Crystal  Space group  Functional  Volume per atom [Å^3/atom]  observed
diamond-cubic Ge  Fd-3m  PBE  23.8  volume = 22.63 Å³/atom (298 K, diffraction)
Ir3NiSi8  Pmmm  PBEsol  14.7  -